Relaxed structures from a DFT study of Pd on Zr's site in Pb2ZrTiO6 (R3m)

They can include metastable forms and reference structures, such as a clean host or a free molecule. Learned potentials proposed many of the starting structures, and made any amorphous part.

A periodic cell (O36Pb12PdTi6Zr5, charge -2, atomic moments summing to 2 μB), relaxed in r2SCAN with forces of up to 0.18 eV/Å left:
60
Lattice="5.7339 -6.621 -4.7477 -2.867 8.2762 -4.7477 5.7339 6.621 4.7477" pbc="T T T"
O 4.003 2.555 -7.546
Ti 2.916 1.674 -6.24
O 5.582 -1.655 -5.297
O 4.347 0.932 -5.286
O 4.373 5.652 -5.283
O 1.522 5.857 -5.343
O 7.209 5.88 -5.288
O 2.669 3.287 -5.247
Pb 2.909 -1.624 -4.789
Pb 0.066 3.292 -4.808
Pb 5.776 3.342 -4.797
Zr 5.762 0 -3.877
Zr 2.881 4.967 -3.865
Zr 8.646 5 -3.912
O 3.036 -3.216 -2.902
O 4.182 -0.768 -2.888
O 5.878 1.764 -2.891
O 7.007 4.236 -2.902
O 1.222 4.258 -2.894
O 7.102 8.92 -2.851
O 7.17 -1.018 -2.846
O 4.299 3.972 -2.844
O 2.86 6.71 -2.849
O 8.63 6.706 -2.841
O 1.509 8.974 -2.808
O 4.151 9.137 -2.835
Pb 5.794 -3.314 -2.454
Pb 8.675 1.676 -2.459
Pb 5.912 6.658 -2.468
Pb 0.157 6.811 -2.489
Pb 2.881 1.606 -2.354
Ti 2.844 -1.73 -1.52
Ti 8.598 -1.641 -1.477
Ti 5.767 3.326 -1.523
Ti -0.015 3.366 -1.529
Ti 2.923 8.249 -1.482
O 2.85 -0.084 -0.587
O 8.506 0 -0.551
O 10.112 2.337 -0.56
O 4.452 2.379 -0.571
O 1.432 2.615 -0.635
O 7.258 2.599 -0.589
O 7.201 7.318 -0.562
O 5.63 4.943 -0.532
O 1.492 7.333 -0.55
O 4.361 7.531 -0.543
O 2.717 9.911 -0.538
O 4.428 12.286 -0.489
Pb 5.501 0.053 -0.054
Pb 0.035 0.143 -0.007
Pb 2.901 4.851 0.005
Pd 2.805 1.658 0.806
Zr 8.549 1.648 0.859
Zr 5.757 6.584 0.888
O 5.854 8.373 1.844
O 3.063 3.487 1.924
O 7.226 5.659 1.906
O 4.15 5.896 1.902
O 4.245 10.538 1.902
Pb 5.418 3.101 2.205

A periodic cell (O36Pb12PdTi6Zr5), relaxed in r2SCAN with forces of up to 0.18 eV/Å left:
60
Lattice="5.7339 -6.621 -4.7477 -2.867 8.2762 -4.7477 5.7339 6.621 4.7477" pbc="T T T"
O 4.338 2.477 -7.714
Ti 2.769 1.602 -6.182
O 4.312 0.864 -5.315
O 2.905 3.309 -5.281
O 4.343 5.746 -5.285
O 7.124 5.745 -5.277
O 1.462 5.867 -5.261
O 5.665 -1.703 -5.218
Pb 2.949 -1.664 -4.781
Pb 5.712 3.353 -4.816
Zr 5.797 0.003 -3.886
Zr 2.811 4.951 -3.876
Zr 8.607 5.035 -3.91
O 1.421 9.103 -2.977
O 4.191 -0.732 -2.862
O 5.718 1.786 -2.85
O 2.924 6.757 -2.865
O 7.249 -0.947 -2.832
O 1.305 4.089 -2.833
O 7.104 4.127 -2.817
O 4.418 4.204 -2.842
O 8.625 6.763 -2.839
O 4.166 9.129 -2.808
O 7.313 9.114 -2.819
Pb 6.002 -3.449 -2.49
Pb 2.886 1.419 -2.515
Pb 5.642 6.375 -2.479
Pb -0.03 6.989 -2.533
Pb 8.688 1.88 -2.444
Ti 2.871 -1.755 -1.498
Ti 5.754 3.267 -1.501
Ti 0.018 3.357 -1.476
Ti 8.589 -1.543 -1.42
Ti 2.952 8.225 -1.441
O 1.424 7.464 -0.586
O 2.86 0.037 -0.549
O 1.399 2.48 -0.487
O 4.321 2.495 -0.507
O 7.18 2.509 -0.526
O 10.02 2.456 -0.535
O 5.7 4.975 -0.537
O 4.296 7.467 -0.484
O 2.822 9.913 -0.534
O 4.385 12.4 -0.455
O 8.58 -0.024 -0.438
O 7.195 7.455 -0.45
Pb 5.644 -0.011 -0.053
Pb 0.092 0.121 -0.044
Pb 2.88 4.835 -0.016
Pb 5.7 9.903 0.026
Pd 2.87 1.656 0.672
Zr 8.602 1.656 0.944
Zr 5.718 6.54 0.943
O 2.891 3.277 1.801
O 8.66 3.456 1.909
O 4.195 5.664 1.936
O 7.28 5.799 1.946
O 5.698 8.333 1.912
O 4.294 10.603 1.913
Pb 5.42 3.102 2.222

A periodic cell (O36Pb12PdTi6Zr5, charge +2), relaxed in r2SCAN with forces of up to 0.18 eV/Å left:
60
Lattice="5.7339 -6.621 -4.7477 -2.867 8.2762 -4.7477 5.7339 6.621 4.7477" pbc="T T T"
O 4.334 2.602 -7.699
O 3.043 0.166 -7.648
Ti 2.76 1.618 -6.179
O 4.351 0.958 -5.329
O 2.752 3.308 -5.273
O 4.365 5.66 -5.334
O 7.172 5.793 -5.309
O 1.497 5.965 -5.285
O 5.535 -1.69 -5.236
Pb 5.671 3.33 -4.859
Pb 2.925 -1.673 -4.806
Zr 5.778 -0.004 -3.881
Zr 2.815 4.976 -3.873
Zr 8.609 5.018 -3.904
O 1.391 9.044 -3.034
O 3.082 -3.178 -2.858
O 7.201 -1.065 -2.868
O 5.85 1.79 -2.877
O 4.373 4.132 -2.865
O 3.025 6.794 -2.88
O 4.146 -0.655 -2.843
O 1.272 4.182 -2.818
O 7.063 4.242 -2.783
O 7.283 9.04 -2.828
O 4.11 9.271 -2.79
Pb 5.816 -3.362 -2.476
Pb 2.867 1.527 -2.509
Pb 8.718 1.776 -2.456
Pb 5.675 6.361 -2.481
Pb -0.069 6.999 -2.535
Pb 2.612 11.305 -2.451
Ti 2.842 -1.756 -1.528
Ti 5.782 3.257 -1.525
Ti 0.003 3.39 -1.505
Ti 8.583 -1.567 -1.433
Ti 2.951 8.187 -1.442
O 4.341 2.331 -0.606
O 10.077 2.354 -0.552
O 1.457 7.384 -0.612
O 2.698 9.913 -0.553
O 2.591 0.043 -0.533
O 1.457 2.585 -0.474
O 7.217 2.561 -0.525
O 5.57 4.94 -0.526
O 7.234 7.338 -0.489
O 4.321 7.528 -0.467
O 4.406 12.256 -0.531
O 8.456 -0.049 -0.433
Pb 5.684 0.009 -0.109
Pb 2.917 4.853 -0.06
Pb 0.125 0.193 -0.023
Pb 5.718 9.891 0.005
Pd 2.887 1.674 0.656
Zr 8.615 1.643 0.918
Zr 5.719 6.523 0.95
O 3.202 3.286 1.716
O 7.217 5.634 1.929
O 4.128 5.792 1.942
O 5.829 8.316 1.919
O 4.271 10.537 1.906

A periodic cell (O36Pb12PdTi6Zr5, charge +2, atomic moments summing to 1.8 μB), relaxed in r2SCAN with forces of up to 0.17 eV/Å left:
60
Lattice="5.7339 -6.621 -4.7477 -2.867 8.2762 -4.7477 5.7339 6.621 4.7477" pbc="T T T"
O 4.311 2.63 -7.72
O 3.037 0.158 -7.621
Ti 2.755 1.593 -6.179
O 4.351 0.951 -5.324
O 2.765 3.302 -5.281
O 4.384 5.634 -5.332
O 7.181 5.82 -5.311
O 1.527 5.973 -5.298
O 5.547 -1.693 -5.24
Pb 2.937 -1.664 -4.81
Pb 5.689 3.33 -4.848
Zr 5.775 -0.002 -3.879
Zr 2.82 4.969 -3.88
Zr 8.609 5.03 -3.905
O 1.372 9.029 -3.03
O 7.177 -1.088 -2.859
O 4.135 -0.647 -2.851
O 5.839 1.783 -2.863
O 4.366 4.127 -2.854
O 3.019 6.792 -2.886
O 3.109 -3.182 -2.844
O 1.263 4.185 -2.836
O 7.053 4.235 -2.798
O 7.285 9.027 -2.835
O 4.095 9.279 -2.817
Pb 5.852 -3.388 -2.462
Pb 2.89 1.526 -2.515
Pb 8.729 1.795 -2.467
Pb 5.65 6.367 -2.484
Pb -0.066 6.948 -2.523
Pb 2.615 11.341 -2.47
Ti 2.858 -1.755 -1.533
Ti 5.796 3.267 -1.523
Ti 0.012 3.385 -1.508
Ti 8.582 -1.556 -1.427
Ti 2.935 8.206 -1.428
O 4.356 2.311 -0.583
O 10.083 2.344 -0.553
O 1.457 7.382 -0.598
O 2.716 9.917 -0.551
O 2.639 0.051 -0.54
O 1.464 2.591 -0.49
O 7.227 2.587 -0.515
O 5.565 4.941 -0.528
O 7.229 7.332 -0.479
O 4.317 7.533 -0.476
O 4.427 12.272 -0.508
O 8.426 -0.043 -0.433
Pb 5.668 0.023 -0.073
Pb 0.122 0.177 -0.054
Pb 2.893 4.867 -0.066
Pb 5.713 9.891 -0.004
Pd 2.88 1.669 0.656
Zr 8.626 1.649 0.916
Zr 5.72 6.526 0.948
O 3.143 3.275 1.728
O 7.206 5.617 1.935
O 4.11 5.792 1.935
O 5.812 8.321 1.911
O 4.268 10.542 1.906

A periodic cell (O36Pb12PdTi6Zr5, charge +4), relaxed in r2SCAN with forces of up to 0.16 eV/Å left:
60
Lattice="5.7339 -6.621 -4.7477 -2.867 8.2762 -4.7477 5.7339 6.621 4.7477" pbc="T T T"
O 4.502 2.01 -7.754
O 1.604 2.629 -7.615
Ti 2.763 1.647 -6.285
O 5.997 -1.615 -5.4
O 4.28 0.631 -5.442
O 3.117 3.304 -5.407
O 7.041 5.601 -5.267
O 1.263 5.61 -5.233
O 4.23 5.912 -5.234
Pb 5.724 3.398 -4.964
Pb 2.906 -1.576 -4.878
Zr 2.902 4.9 -3.903
Zr 8.676 5.029 -3.921
Zr 5.711 -0.048 -3.827
O 4.336 -1.145 -2.876
O 1.731 3.448 -2.913
O -1.074 4.405 -2.891
O 8.328 6.706 -2.864
O 1.412 9.115 -2.899
O 7.316 -0.759 -2.793
O 1.782 -0.259 -2.849
O 5.085 1.682 -2.813
O 7.2 3.877 -2.797
O 4.502 4.353 -2.801
O 2.336 6.587 -2.763
O 4.232 8.863 -2.839
Pb 5.898 -3.355 -2.565
Pb 5.793 6.625 -2.57
Pb 8.592 1.643 -2.51
Pb 0.174 6.994 -2.276
Pb 2.88 1.638 -2.248
Ti -0.092 3.328 -1.562
Ti 5.821 3.411 -1.55
Ti 2.893 -1.784 -1.53
Ti 8.579 -1.579 -1.429
Ti 2.973 8.287 -1.414
O 3.141 0.084 -0.615
O 1.36 2.215 -0.56
O 7 2.286 -0.561
O 4.185 12.647 -0.573
O 8.756 -0.016 -0.489
O 4.048 2.627 -0.507
O 9.943 2.716 -0.546
O 5.92 4.934 -0.463
O 4.216 7.315 -0.52
O 7.104 7.632 -0.544
O 1.332 7.672 -0.459
O 3.031 9.9 -0.496
Pb 5.623 0.051 -0.116
Pb 2.843 4.808 -0.068
Pb 5.791 9.904 -0.122
Pd 2.835 1.581 0.739
Zr 8.537 1.688 0.889
Zr 5.707 6.637 0.906
O 2.631 3.223 1.869
O 8.277 3.47 1.882
O 5.361 8.4 1.896
O 4.362 5.543 1.968
Pb 5.43 3.228 2.193
Pb 5.782 6.619 4.582

A periodic cell (O36Pb12PdTi6Zr5, charge +4, atomic moments summing to 1.8 μB), relaxed in r2SCAN with forces of up to 0.20 eV/Å left:
60
Lattice="5.7339 -6.621 -4.7477 -2.867 8.2762 -4.7477 5.7339 6.621 4.7477" pbc="T T T"
O 4.409 2.179 -7.742
O 1.622 2.754 -7.603
Ti 2.833 1.612 -6.216
O 3.101 3.309 -5.371
O 5.987 -1.729 -5.304
O 4.173 0.624 -5.32
O 7.025 5.577 -5.3
O 4.217 5.882 -5.325
O 1.271 5.595 -5.213
Pb 5.721 3.322 -4.972
Pb 2.901 -1.576 -4.875
Zr 5.759 -0.072 -3.889
Zr 2.932 4.968 -3.867
Zr 8.622 4.999 -3.931
O 4.426 -1.278 -2.862
O 1.854 -0.291 -2.867
O 1.722 3.504 -2.895
O -1.178 4.29 -2.858
O 8.327 6.738 -2.869
O 1.492 9.338 -2.942
O 7.372 -0.706 -2.821
O 5.09 1.637 -2.828
O 7.192 3.851 -2.823
O 4.537 4.32 -2.837
O 2.634 6.71 -2.816
O 4.264 8.941 -2.796
Pb 5.866 -3.404 -2.472
Pb 8.599 1.676 -2.519
Pb 5.745 6.651 -2.517
Pb 0.028 6.817 -2.533
Pb 2.897 1.659 -2.267
Ti 5.812 3.421 -1.556
Ti 2.895 -1.782 -1.503
Ti -0.128 3.334 -1.548
Ti 8.595 -1.556 -1.429
Ti 2.93 8.211 -1.422
O 3.204 0.092 -0.586
O 1.348 2.118 -0.595
O 6.986 2.294 -0.563
O 7.063 7.65 -0.553
O 8.769 -0.021 -0.457
O 4.021 2.688 -0.544
O 9.924 2.688 -0.533
O 5.934 4.952 -0.498
O 4.208 7.315 -0.473
O 1.321 7.642 -0.507
O 3.006 9.929 -0.538
O 4.207 12.685 -0.51
Pb 0.042 0.043 -0.076
Pb 5.65 0.072 -0.09
Pb 2.852 4.859 -0.102
Pb 5.799 9.869 -0.103
Pd 2.817 1.627 0.708
Zr 8.52 1.711 0.893
Zr 5.721 6.604 0.932
O 2.456 3.248 1.764
O 8.214 3.498 1.91
O 4.343 5.475 1.933
O 5.405 8.338 1.916
Pb 5.544 3.156 2.237

A periodic cell (O36Pb12PdTi6Zr5, charge -4), relaxed in r2SCAN with forces of up to 0.11 eV/Å left:
60
Lattice="5.7339 -6.621 -4.7477 -2.867 8.2762 -4.7477 5.7339 6.621 4.7477" pbc="T T T"
O 3.116 0.141 -7.655
O 3.548 2.845 -7.637
Ti 2.807 1.706 -6.268
O 1.501 5.821 -5.356
O 4.273 0.815 -5.301
O 4.362 5.624 -5.333
O 5.616 -1.745 -5.227
O 7.155 5.855 -5.231
O 2.661 3.195 -5.146
Pb 5.77 3.394 -4.886
Pb 2.964 -1.52 -4.842
Zr 5.817 0.052 -3.939
Zr 2.861 5.003 -3.886
Zr 8.614 5.021 -3.921
O 3.1 -3.223 -2.94
O 4.254 -0.795 -2.916
O 5.88 1.775 -2.873
O 1.282 4.179 -2.874
O 2.893 6.754 -2.864
O 1.813 9.211 -2.92
Pd -0.192 9.436 -2.866
O 7.201 -0.931 -2.844
O 4.314 4.071 -2.849
O 7.077 4.305 -2.766
O 6.964 8.785 -2.774
O 4.273 9.16 -2.722
Pb 5.738 -3.086 -2.579
Pb -0.127 6.794 -2.571
Pb 8.734 1.539 -2.478
Pb 5.719 6.748 -2.52
Pb 2.886 1.645 -2.345
Ti 2.838 -1.746 -1.577
Ti -0.013 3.375 -1.581
Ti 5.817 3.355 -1.559
Ti 8.61 -1.647 -1.515
Ti 2.894 8.249 -1.54
O 2.913 -0.1 -0.679
O 1.413 2.517 -0.696
O 4.381 2.456 -0.674
O 8.446 0.013 -0.551
O 10.131 2.276 -0.596
O 7.18 7.232 -0.623
O 1.433 7.463 -0.601
O 7.183 2.582 -0.515
O 5.537 4.903 -0.463
O 4.354 7.54 -0.546
O 2.71 9.95 -0.521
O 4.419 12.292 -0.541
Pb 5.312 0.21 -0.222
Pb 0.238 0.316 -0.165
Pb 2.938 4.422 -0.138
Pb 5.762 9.888 -0.094
Zr 8.557 1.613 0.842
Zr 5.724 6.557 0.849
O 7.258 5.658 1.845
O 5.821 8.367 1.784
O 3.132 3.551 1.912
O 4.282 10.584 1.887
O 4.209 5.978 2.033
Pb 5.507 3.11 2.157

A periodic cell (O36Pb12PdTi6Zr5, charge -3, atomic moments summing to 0.9 μB), relaxed in r2SCAN with forces of up to 0.20 eV/Å left:
60
Lattice="5.7339 -6.621 -4.7477 -2.867 8.2762 -4.7477 5.7339 6.621 4.7477" pbc="T T T"
O 3.144 0.122 -7.625
O 3.671 2.82 -7.593
Ti 2.792 1.702 -6.228
O 1.513 5.865 -5.372
O 5.546 -1.64 -5.343
O 4.306 0.942 -5.318
O 4.355 5.628 -5.343
O 7.167 5.877 -5.251
O 2.601 3.234 -5.171
Pb 2.912 -1.578 -4.809
Pb 5.753 3.392 -4.806
Zr 5.809 0.039 -3.94
Zr 2.85 5.002 -3.898
Zr 8.595 5.032 -3.925
O 3.057 -3.208 -2.937
O 7.183 -1.006 -2.888
O 4.226 -0.757 -2.922
O 5.915 1.77 -2.895
O 4.3 4.049 -2.873
O 1.212 4.267 -2.896
O 2.899 6.753 -2.882
O 7.044 8.794 -2.857
O 1.89 9.227 -2.948
Pd -0.078 9.45 -2.903
O 7.041 4.285 -2.831
O 4.33 9.118 -2.716
Pb 5.761 -3.151 -2.547
Pb 8.684 1.599 -2.484
Pb -0.086 6.637 -2.512
Pb 5.704 6.742 -2.502
Pb 2.883 1.616 -2.3
Ti -0.04 3.358 -1.592
Ti 2.836 -1.727 -1.549
Ti 8.607 -1.649 -1.512
Ti 5.811 3.36 -1.543
Ti 2.9 8.244 -1.529
O 4.404 2.449 -0.688
O 1.393 2.585 -0.686
O 2.897 -0.082 -0.621
O 8.445 0.006 -0.586
O 10.117 2.321 -0.586
O 7.216 2.583 -0.553
O 7.17 7.271 -0.608
O 1.433 7.44 -0.63
O 5.59 4.921 -0.492
O 4.354 7.528 -0.541
O 2.734 9.938 -0.529
O 4.433 12.29 -0.518
Pb 5.362 0.158 -0.218
Pb 0.204 0.303 -0.083
Pb 2.935 4.424 -0.076
Pb 5.721 9.909 -0.114
Zr 8.564 1.622 0.84
Zr 5.711 6.561 0.866
O 5.788 8.377 1.812
O 3.114 3.432 1.93
O 7.244 5.692 1.883
O 4.246 10.575 1.873
O 4.177 5.897 1.971
Pb 5.519 3.132 2.179

A periodic cell (O36Pb12PdTi6Zr5, charge -1, atomic moments summing to 1 μB), relaxed in r2SCAN with forces of up to 0.23 eV/Å left:
60
Lattice="5.7339 -6.621 -4.7477 -2.867 8.2762 -4.7477 5.7339 6.621 4.7477" pbc="T T T"
O 3.99 2.528 -7.561
Ti 2.907 1.666 -6.216
O 4.32 0.885 -5.282
O 4.344 5.679 -5.31
O 7.158 5.79 -5.303
O 1.472 5.886 -5.269
O 5.625 -1.699 -5.249
O 2.693 3.29 -5.23
Pb 2.918 -1.607 -4.779
Pb 0.13 3.274 -4.776
Pb 5.816 3.341 -4.827
Zr 5.791 -0.003 -3.888
Zr 2.906 4.977 -3.861
Zr 8.675 4.991 -3.929
O 3 -3.182 -2.853
O 7.221 -1.025 -2.858
O 5.869 1.756 -2.909
O 7.078 4.155 -2.902
O 2.816 6.752 -2.855
O 1.362 9.012 -2.93
O 4.096 9.145 -2.854
O 4.189 -0.713 -2.841
O 4.362 4.042 -2.846
O 1.28 4.195 -2.844
O 8.543 6.689 -2.839
O 7.076 8.939 -2.81
Pb 5.925 -3.369 -2.478
Pb 8.649 1.824 -2.455
Pb 5.98 6.647 -2.48
Pb 0.169 6.836 -2.526
Pb 2.944 1.542 -2.431
Ti 2.861 -1.73 -1.496
Ti 8.594 -1.582 -1.454
Ti 0.02 3.335 -1.491
Ti 5.774 3.346 -1.543
Ti 2.976 8.224 -1.469
O 4.457 2.385 -0.615
O 7.271 2.564 -0.596
O 1.465 7.374 -0.588
O 2.71 9.901 -0.565
O 2.794 -0.003 -0.538
O 8.541 -0.039 -0.496
O 10.104 2.344 -0.526
O 1.446 2.564 -0.512
O 5.697 4.947 -0.536
O 7.187 7.353 -0.525
O 4.334 7.518 -0.505
O 4.404 12.333 -0.483
Pb 5.561 0.075 -0.08
Pb 0.016 0.126 -0.015
Pb 2.886 4.816 -0.018
Pd 2.805 1.627 0.731
Zr 8.55 1.689 0.9
Zr 5.751 6.563 0.918
O 2.955 3.303 1.827
O 4.184 5.722 1.91
O 7.254 5.709 1.918
O 5.834 8.347 1.894
O 4.273 10.548 1.934
Pb 5.387 3.122 2.194

A periodic cell (O36Pb12PdTi6Zr5, charge +1, atomic moments summing to 0.9 μB), relaxed in r2SCAN with forces of up to 0.21 eV/Å left:
60
Lattice="5.7339 -6.621 -4.7477 -2.867 8.2762 -4.7477 5.7339 6.621 4.7477" pbc="T T T"
O 4.328 2.571 -7.706
O 3.012 0.149 -7.619
Ti 2.756 1.61 -6.184
O 4.346 0.944 -5.325
O 2.78 3.303 -5.276
O 4.369 5.665 -5.321
O 7.165 5.802 -5.294
O 1.503 5.947 -5.289
O 5.559 -1.695 -5.233
Pb 5.685 3.341 -4.857
Pb 2.943 -1.672 -4.801
Zr 5.786 0 -3.89
Zr 2.808 4.971 -3.88
Zr 8.606 5.019 -3.909
O 1.393 9.052 -3.021
O 3.056 -3.181 -2.852
O 7.203 -1.037 -2.858
O 4.153 -0.666 -2.858
O 5.82 1.791 -2.876
O 4.37 4.137 -2.864
O 3 6.777 -2.874
O 1.271 4.163 -2.831
O 7.056 4.229 -2.797
O 7.283 9.042 -2.823
O 4.131 9.214 -2.806
Pb 5.852 -3.384 -2.477
Pb 2.885 1.51 -2.502
Pb 8.725 1.783 -2.45
Pb 5.66 6.364 -2.488
Pb -0.07 7 -2.544
Pb 2.61 11.349 -2.501
Ti 2.854 -1.748 -1.521
Ti 5.782 3.26 -1.525
Ti 0.007 3.379 -1.498
Ti 8.587 -1.57 -1.436
Ti 2.949 8.207 -1.445
O 4.337 2.369 -0.589
O 1.45 7.407 -0.606
O 2.731 9.92 -0.554
O 2.664 0.039 -0.544
O 10.065 2.375 -0.549
O 1.45 2.571 -0.487
O 7.207 2.558 -0.523
O 5.582 4.95 -0.533
O 7.224 7.352 -0.483
O 4.314 7.526 -0.469
O 4.419 12.296 -0.492
O 8.478 -0.041 -0.449
Pb 5.677 0.005 -0.095
Pb 0.118 0.145 -0.051
Pb 2.906 4.848 -0.051
Pb 5.709 9.901 0
Pd 2.88 1.67 0.659
Zr 8.616 1.64 0.923
Zr 5.727 6.529 0.941
O 3.112 3.293 1.742
O 7.225 5.659 1.932
O 4.139 5.776 1.936
O 5.796 8.322 1.912
O 4.271 10.543 1.904

A periodic cell (O36Pb12PdTi6Zr5, charge +3, atomic moments summing to 0.9 μB), relaxed in r2SCAN with forces of up to 0.16 eV/Å left:
60
Lattice="5.7339 -6.621 -4.7477 -2.867 8.2762 -4.7477 5.7339 6.621 4.7477" pbc="T T T"
O 4.398 2.205 -7.728
Ti 2.811 1.635 -6.231
O 3.082 3.29 -5.356
O 5.973 -1.742 -5.276
O 4.183 0.63 -5.341
O 7.043 5.591 -5.291
O 4.234 5.877 -5.3
O 1.279 5.624 -5.196
Pb 5.713 3.327 -4.96
Pb 2.897 -1.553 -4.854
Pb 0.084 3.25 -4.845
Zr 5.717 -0.061 -3.888
Zr 2.937 4.969 -3.877
Zr 8.653 4.991 -3.94
O 1.8 -0.29 -2.858
O 1.72 3.509 -2.895
O -1.157 4.288 -2.856
O 8.361 6.697 -2.865
O 1.484 9.293 -2.935
O 4.345 -1.129 -2.85
O 7.335 -0.727 -2.823
O 5.11 1.691 -2.839
O 7.201 3.847 -2.826
O 4.538 4.329 -2.834
O 2.633 6.703 -2.819
O 4.249 8.931 -2.816
O 7.288 9.22 -2.849
Pb 5.886 -3.381 -2.546
Pb 8.603 1.643 -2.498
Pb 5.778 6.681 -2.537
Pb 0.029 6.863 -2.526
Pb 2.895 1.64 -2.266
Ti 5.829 3.42 -1.568
Ti 2.92 -1.777 -1.512
Ti -0.12 3.324 -1.54
Ti 8.586 -1.588 -1.441
Ti 2.926 8.217 -1.429
O 3.165 0.093 -0.577
O 1.359 2.152 -0.59
O 6.99 2.289 -0.567
O 8.739 -0.032 -0.485
O 4.032 2.665 -0.537
O 9.931 2.655 -0.538
O 5.933 4.942 -0.487
O 4.204 7.317 -0.489
O 1.316 7.64 -0.515
O 7.067 7.628 -0.546
O 3.005 9.92 -0.543
O 4.218 12.671 -0.517
Pb 0.044 0.025 -0.082
Pb 5.648 0.063 -0.086
Pb 2.838 4.837 -0.063
Pd 2.827 1.637 0.719
Zr 8.546 1.697 0.904
Zr 5.704 6.611 0.917
O 2.578 3.296 1.782
O 8.288 3.484 1.91
O 4.329 5.525 1.935
O 5.402 8.353 1.901
Pb 5.486 3.159 2.219

A periodic cell (O36Pb12PdTi6Zr5, charge +5, atomic moments summing to 0.9 μB), relaxed in r2SCAN with forces of up to 0.17 eV/Å left:
60
Lattice="5.7339 -6.621 -4.7477 -2.867 8.2762 -4.7477 5.7339 6.621 4.7477" pbc="T T T"
O 4.316 2.437 -7.716
O 1.698 2.947 -7.488
Pb 3.178 4.532 -6.981
Ti 2.81 1.494 -6.172
O 1.537 5.496 -5.589
O 4.196 0.599 -5.366
O 7.095 5.572 -5.371
O 4.275 5.737 -5.376
O 3.122 3.204 -5.205
O 5.877 -1.821 -5.126
Pb 3.005 -1.667 -4.965
Pb 5.756 3.263 -4.88
Zr 5.823 -0.114 -3.903
Zr 8.604 5.057 -3.949
Zr 2.854 4.916 -3.802
O 5.247 1.74 -2.883
O 1.335 3.984 -2.867
O 2.639 6.779 -2.928
O 8.337 6.815 -2.89
O 4.191 -0.834 -2.834
O 7.121 3.942 -2.832
O 4.293 8.984 -2.769
O 1.464 9.395 -2.806
O 7.341 -0.698 -2.746
O 4.421 4.341 -2.714
O 1.648 -0.378 -2.617
Pb 8.641 1.784 -2.565
Pb 0.036 6.904 -2.586
Pb 5.654 6.574 -2.51
Pb 3.17 1.253 -2.232
Ti 2.92 -1.862 -1.598
Ti -0.092 3.388 -1.633
Ti 8.61 -1.551 -1.454
Ti 5.811 3.4 -1.52
Ti 2.939 8.248 -1.425
O 1.551 2.077 -0.787
O 7.08 2.337 -0.566
O 4.165 2.549 -0.532
O 9.991 2.521 -0.547
O 5.904 4.926 -0.457
O 4.198 7.278 -0.524
O 1.326 7.577 -0.545
O 7.063 7.563 -0.512
O 8.776 -0.106 -0.353
O 3.298 -0.012 -0.362
O 3.031 9.879 -0.449
O 4.377 12.543 -0.44
Pb 0.063 0.15 -0.159
Pb 2.861 4.827 -0.169
Pb 5.739 9.841 -0.154
Pb 5.718 0.058 -0.014
Pd 2.848 1.651 0.711
Zr 8.574 1.697 0.839
Zr 5.721 6.591 0.941
O 2.313 3.31 1.663
O 8.294 3.515 1.829
O 5.414 8.39 1.833
O 4.282 5.465 1.9
O 4.329 10.888 2.067
Pb 5.551 3.17 2.21

A periodic cell (O36Pb12PdTi6Zr5, charge +5, atomic moments summing to 0.9 μB), relaxed in r2SCAN with forces of up to 0.16 eV/Å left:
60
Lattice="5.7339 -6.621 -4.7477 -2.867 8.2762 -4.7477 5.7339 6.621 4.7477" pbc="T T T"
O 1.644 2.6 -7.589
Ti 2.79 1.59 -6.25
O 4.361 0.612 -5.433
O 3.127 3.298 -5.408
O 7.122 5.712 -5.354
O 1.372 5.676 -5.308
O 4.313 5.939 -5.159
Pb 5.761 3.525 -5.116
Pb 0.084 3.353 -4.921
Zr 2.871 4.914 -3.881
Zr 8.699 5.035 -3.892
Zr 5.693 0.067 -3.797
O -1.193 8.508 -3.054
O 4.212 -1.001 -2.951
O 1.494 3.712 -2.958
O 1.379 9.057 -2.967
O 7.255 -0.937 -2.871
O 7.19 3.921 -2.864
O 4.214 8.896 -2.884
O 4.436 4.182 -2.826
O -1.203 4.288 -2.785
O 2.422 6.632 -2.759
O 8.294 6.703 -2.813
O 5.44 1.655 -2.604
Pb 5.654 -3.421 -2.513
Pb 8.592 1.726 -2.508
Pb 5.758 6.583 -2.545
Pb 2.928 1.746 -2.437
Pb 0.304 7.018 -2.243
Ti 2.855 -1.705 -1.551
Ti -0.068 3.224 -1.635
Ti 5.86 3.419 -1.632
Ti 8.574 -1.575 -1.398
Ti 3.01 8.351 -1.412
O 3.12 0.135 -0.69
O 0.601 5.104 -0.724
O 8.777 0.043 -0.593
O 5.915 5.031 -0.635
O 3.052 9.996 -0.555
O 7.045 2.424 -0.492
O 9.945 2.736 -0.516
O 4.267 7.42 -0.53
O 1.298 2.396 -0.404
O 3.896 2.89 -0.379
O 7.181 7.605 -0.421
O 1.362 7.778 -0.441
O 4.295 12.628 -0.438
Pb 0.08 -0.02 -0.134
Pb 5.615 0.011 -0.089
Pb 8.576 4.958 -0.125
Pb 2.54 4.535 0.221
Pd 2.787 1.555 0.721
Zr 8.564 1.672 0.86
Zr 5.687 6.551 0.853
O 4.1 5.392 1.635
O 2.452 3.062 1.966
O 8.423 3.353 1.988
O 7.152 5.733 1.952
O 5.465 8.28 2.022
Pb 5.712 3.348 2.162
